{"compound": "RbInSbH", "space_group": "P3m1", "method": "DFT-LDA", "formation energy [eV per atom]": -0.35}
{"compound": "YNiSi₂", "space_group": "Amm2", "method": "DFT (r2SCAN)", "density [g/cm³]": 4.425, "mean distance to the nearest neighbour [Å]": 2.388, "lattice constant a [Å]": 4.082, "lattice constant b [Å]": 5.921, "lattice constant c [Å]": 6.328, "mean distance from the Si site to its first shell of neighbours [Å]": 2.179}
{"compound": "HfPdIn", "space_group": "P6₃/mmc", "method": "DFT (PBEsol)", "remark": "without LO-TO splitting", "highest zone-center phonon [cm⁻¹]": 195}
{"compound": "CdZn₃Hg₂S₅Se", "space_group": "Cm", "system": "+3.6% biaxial (001) strain at constant perpendicular cell length", "method": "Stillinger-Weber (force field)", "remark": "without LO-TO splitting", "highest zone-center phonon [cm⁻¹]": 416}
{"compound": "GaBNP", "space_group": "Pmc2₁", "system": "[100] axis strained uniaxially by -2.4%", "method": "r2SCAN+rVV10", "computed smallest direct gap [eV]": 0.752}
{"compound": "zinc-blende BeSe", "space_group": "F-43m", "system": "+2.4% biaxial strain in the (111) plane", "method": "hybrid DFT (HSE06)", "remark": "without LO-TO splitting", "highest zone-center phonon [cm⁻¹]": 504, "measured": "BeSe (F-43m): highest zone-centre phonon = 501 cm⁻¹ (film, Raman scattering)"}
{"compound": "ordered AgI₀.₇₅Br₀.₂₅", "space_group": "I4̄2m", "method": "DFT (PBEsol)", "remark": "without LO-TO splitting", "highest zone-center phonon [cm⁻¹]": 132}
{"compound": "BiSbAlS₄Br", "space_group": "Cm", "system": "biaxially strained by -2.4% in the (001) plane", "method": "r2SCAN+D3(BJ)", "longest distance from Al to its first shell of neighbours [Å]": 2.457, "strain normal to the (001) plane [%]": 3.104}
{"compound": "LiCu₂VSe₄", "space_group": "P4̄2m", "method": "DD-r2SCANH", "computed band gap [eV]": 2.07}
{"compound": "VCu", "space_group": "Pm3̄m", "method": "DFT (PBEsol)", "volume [Å³ per atom]": 12.4}
{"compound": "In2AlGaSe6", "space_group": "P1", "method": "DFT (PBEsol)", "electron effective mass [electron masses]": 0.13}
{"compound": "Mg7Se2Te5", "space_group": "R3m", "method": "hybrid DFT (HSE06)", "computed band gap [eV]": 2.71}
{"compound": "ordered Mg₀.₂₅Zn₀.₅Cd₀.₂₅Te₀.₂₅S₀.₂₅Se₀.₅", "space_group": "Pm", "method": "hybrid DFT (HSE06)", "formation energy [eV per atom]": -0.89}
{"compound": "Ga₇P₃As₂Sb₂", "space_group": "R3m", "method": "DFT (r2SCAN)", "lowest optical phonon at the zone centre (negative if imaginary) [cm⁻¹]": 34.03, "mean lattice thermal conductivity at 300 K [W/(m K)]": 19.23, "lattice thermal conductivity across the c axis at 300 K [W/(m K)]": 22.64, "lattice thermal conductivity along the c axis at 300 K [W/(m K)]": 12.42, "mean lattice thermal conductivity at 300 K with a single isotope of each element [W/(m K)]": 19.66}
{"compound": "HfNbN₂", "space_group": "P6₃/mmc", "method": "PET-MAD-S 1.6 (machine-learned potential)", "shear modulus (Hill average) [GPa]": 130.0, "Young's modulus (Hill average) [GPa]": 332.4, "elastic constant C11 [GPa]": 391.1, "elastic constant C12 [GPa]": 157.8, "elastic constant C13 [GPa]": 181.5, "elastic constant C33 [GPa]": 430.4}
{"compound": "RbNaTeCl₆", "space_group": "P312", "system": "fixed RbNaTeBr₆ cell", "method": "DFT (PBEsol)", "computed band gap [eV]": 3.18}
{"compound": "NiPt₃Au₄", "space_group": "R3̄m", "method": "DFT (PBEsol)", "remark": "doubtful", "magnetic moment [μB per atom]": 0.07}
{"compound": "ordered Si₁.₅Ge₀.₅C₃", "space_group": "Cm", "system": "biaxially strained by +0.75% in the (100) plane", "method": "DFT (r2SCAN)", "remark": "without LO-TO splitting", "highest zone-center phonon [cm⁻¹]": 959}
{"compound": "InGa₂N₃", "space_group": "P3m1", "system": "biaxially strained by -1.2% in the (0001) plane", "method": "DFT (r2SCAN)", "volume [Å³ per atom]": 12.6}
{"compound": "Sc3Co6CdIn2", "space_group": "C2/m", "method": "DFT-LDA", "remark": "doubtful: it includes the strain energy of another functional's geometry", "formation energy [eV per atom]": -0.16}
{"compound": "Zr₃SeS", "space_group": "Cmcm", "method": "DFT-LDA", "remark": "doubtful: it includes the strain energy of another functional's geometry", "energy of mixing from Zr3Se2 and Zr3S2 in the I4/mmm structure [meV/atom]": 18.18}
{"compound": "Sn₆SiS₂O₆", "space_group": "R3m", "method": "r2SCAN+rVV10", "remark": "doubtful: the cell and its end members may not have kept one structure", "energy of mixing from Sn6SiO8 and Sn6SiS8 in the F-43m structure [meV/atom]": 13.97}
{"compound": "CsZn₂BO₃Cl₂", "space_group": "R32", "system": "biaxially strained by -1.5% in the (0001) plane", "method": "DFT (r2SCAN)", "lowest optical phonon at the zone centre (negative if imaginary) [cm⁻¹]": 32.18}
{"compound": "InAl₂N₃", "space_group": "Imm2", "method": "DFT (r2SCAN)", "lattice constant a [Å]": 3.211, "lattice constant b [Å]": 9.716, "lattice constant c [Å]": 4.579, "density [g/cm³]": 4.901, "mean distance to the nearest neighbour [Å]": 1.927, "shortest distance from Al to its first shell of neighbours [Å]": 1.879}